Calculations on CaScPt₂ (#38) with BEEF-vdW yield a volume of 21 Å³ per atom.
Calculations on NiAlP (#216) with HSE yield a density of states within about 0.2 eV of the Fermi level of 0.103 states/eV per atom.
With r²SCAN, we obtain for Ga₃BP₃Sb (#38) a volume of 20 Å³ per atom.
With PET-OMat-S (machine-learned potential), we obtain for Be₂MgHgSe₄ (#82) a bulk modulus of 57 GPa.
Calculations on K₂PbSb₂ (#72) with rev-vdW-DF2 yield a calculated band gap of 0.0 eV.
With r²SCAN, we obtain for Cs₂MgH₄ (#139) ((100) plane strained biaxially by +2.4%) (remark: without LO-TO splitting) a highest zone-center phonon of 1020 cm⁻¹.
Calculations on Bi2STeF2 (P3m1) with rVV10 yield a volume of 25 Å³ per atom.
Calculations on LiAuC₂ (#187) with GGA-PBEsol yield a mean electronic relative permittivity of 6.136 and a long-wavelength refractive index (mean over directions) of 2.477.
With SevenNet-l3i5 (machine-learned potential), we obtain for CdZn₄Se₄Te (#160) ((112̄0) plane strained biaxially by -0.8%) an energy relative to the unstrained cell of 0.905 meV/atom and a mean in-plane stress, positive in tension of -0.702 GPa.
With HSEsol, we obtain for caesium hexachloroplatinate (Cs₂PtCl₆) (#225) a calculated band gap of 3.5 eV. Experiment gives Cs2PtCl6 (Fm-3m) an optical gap of 2.16 eV (powder).
With r²SCAN+D3(BJ)-ATM, we obtain for Ca2ZnO2Br2 (C2/m) a formation energy of -2.5 eV per atom.
Calculations on SnSe (P3m1) with RPA@r²SCAN yield a formation energy of -0.4 eV per atom. In the lab, SnSe (Pnma) shows a formation enthalpy of -88.7 kJ/mol (298.15 K).
With PET-OMAD-S (machine-learned potential), we obtain for Ba₂ScSnO₆ (#225) a bulk modulus of 133 GPa.
With r²SCAN, we obtain for AgCuMgSnTe4 (I-4) (-2% uniaxial strain along [001]) a lowest optical phonon at the zone centre (negative if imaginary) of 37.03 cm⁻¹.
Calculations on Sc₆InYN₈ (#160) with GGA-PBEsol yield a volume of 12 Å³ per atom.
With MACE-MPA-0 (machine-learned potential), we obtain for Mg₃NCl₂I (#6) a lowest optical phonon at the zone centre (negative if imaginary) of 61.30 cm⁻¹.
Calculations on NaIrTe₂ (#194) with HSE (remark: doubtful) yield an electron effective mass of 0.25 electron masses.
With GGA-PBEsol, we obtain for TaW (#67) a bulk modulus of 261 GPa.
Calculations on gray arsenic (uniaxially strained by -2% along [112̄0]) with r²SCAN+rVV10 yield a volume of 22 Å³ per atom. Experimentally, unstrained As (R-3m) has a volume of 21.52 Å³/atom (299 K, diffraction).
With optPBE-vdW, we obtain for Cr₃WSb₈ (#89) (-3.6% biaxial strain in (110), no Poisson relaxation) a density of states within about 0.4 eV of the Fermi level of 0.667 states/eV per atom, a spin polarisation near the Fermi level of 23.50 %, a largest spin moment on one atom of 2.699 μB, an energy relative to the unstrained cell of 38.03 meV/atom and a mean in-plane stress, positive in tension of -8.459 GPa.
Calculations on Hg₃Zn₃Se₄Te₂ (#8) (under an applied pressure of 1 GPa) with PET-OMat-S+D3(BJ) (machine-learned potential) yield a volume of 27 Å³ per atom.
With r²SCAN, we obtain for CuAlBi (#186) a formation energy of 0.2 eV per atom.
Calculations on ZnHfO3 (R3c) (-0.75% uniaxial strain along [1-100]) with r²SCAN (remark: without LO-TO splitting) yield a highest zone-center phonon of 761 cm⁻¹.
With PBE0, we obtain for BaFeTeO₆ (#149) a largest spin moment on one atom of 2.110 μB.
With MS-B86bl, we obtain for Ta₃Nb₄ (#139) ((001) plane strained biaxially by -2.4%) a density of states within about 0.2 eV of the Fermi level of 1.408 states/eV per atom, an energy relative to the unstrained cell of 15.76 meV/atom and a mean in-plane stress, positive in tension of -6.571 GPa.
Calculations on AsP₃O₄F₄ (#1) with r²SCAN+D4 yield a calculated smallest direct gap of 4.384 eV.
With GGA-PBEsol, we obtain for LaSc₂Al₃ (#123) a resistivity times mean free path, ρλ (in the basal plane) of 15.46 10⁻¹⁶ Ω m², a resistivity times mean free path, ρλ (along c) of 38.55 10⁻¹⁶ Ω m² and a Poisson's ratio (Hill average) of 0.264.
With PET-OMat-S (machine-learned potential), we obtain for BeCu2 (I4/mmm) an elastic constant C44 of 104.7 GPa, a Poisson's ratio (Hill average) of 0.324, a longitudinal speed of sound in a polycrystal of 5.505 km/s, a transverse speed of sound in a polycrystal of 2.810 km/s and an elastic Debye temperature of 429.9 K.
With DD-r²SCANH+SOC, we obtain for HgGa₄P₄Se (#160) ((0001) plane strained biaxially by +0.75%) a calculated smallest direct gap of 1.609 eV.
With HISS+SOC, we obtain for polonium dioxide (PoO₂) (#225) ((001) plane strained biaxially by +2%) a lowest optical phonon at the zone centre (negative if imaginary) of -183.7 cm⁻¹.
Calculations on MgSrAu₂Zn₂ (#164) with vdW-DF-C09 yield a formation energy of -0.5 eV per atom.
Calculations on Si₄GeSn₃ (#35) with PET-MAD-S 1.6 (machine-learned potential) yield a shear modulus (Hill average) of 34.90 GPa, a Young's modulus (Hill average) of 88.27 GPa, a Poisson's ratio (Hill average) of 0.264, a Vickers hardness (empirical estimate) of 5.271 GPa, a longitudinal speed of sound in a polycrystal of 4.981 km/s and a transverse speed of sound in a polycrystal of 2.819 km/s.